formula	space group	system	method	result	measured
cubic Sr2NbSnO6	Fm-3m	-	PBE	density of states within about 0.2 eV of the Fermi energy 0.212 states/eV per atom	-
L10 CoPt	P4/mmm	-	PBE	density of states within about 0.2 eV of the Fermi energy 1.129 states/eV per atom; mean carrier speed at the Fermi energy 3.782 10⁵ m/s; near-E_F spin polarization -64.63 %; largest on-site spin moment 1.886 μ_B; orientationally averaged unscreened plasma frequency 6.835 eV; ω_p (basal plane) 7.062 eV	ordered moment 1.7 μB (for Co, on a powder)
trigonal VZrS2Se2	P-3m1	-1.5% biaxial strain in the (0001) plane	PBE	density of states within about 0.2 eV of the Fermi energy 0.411 states/eV per atom; near-E_F spin polarization 57.28 %; largest on-site spin moment 1.260 μ_B	-
CrMoO6	-	2D sheet	LDA	density of states within about 0.2 eV of the Fermi energy 0.132 states/eV per atom	-
YAg2	I4/mmm	+0.75% shear strain between [110] and [001]	r2SCAN	density of states within about 0.2 eV of the Fermi energy 0.384 states/eV per atom; mean carrier speed at the Fermi energy 6.024 10⁵ m/s; strain energy per atom 0.111 meV per atom; tangential stress 0.230 GPa	-
cubic Ti4CN3	Pm-3m	-	r2SCAN	density of states within about 0.2 eV of the Fermi energy 0.354 states/eV per atom; G_Hill 217.9 GPa; Hill-averaged Young's modulus 522.1 GPa; C11 625.4 GPa; C12 119.3 GPa; C44 197.3 GPa	-
NbMoSe3Te	P3m1	+1.6% biaxial strain in the (0001) plane	r2SCAN	density of states within about 0.2 eV of the Fermi energy 0.535 states/eV per atom	-
cubic NiFe	Pm-3m	-	PBEsol	density of states within about 0.2 eV of the Fermi energy 1.565 states/eV per atom; near-E_F spin polarization -82.53 %; largest on-site spin moment 2.683 μ_B; energy difference ΔE with respect to the P4/mmm phase 162.1 meV per atom	Fe0.5Ni0.5 (alloy, Fm-3m): ordered moment 2.54 μB (single crystal, for Fe, 300 K, disordered, neutron scattering)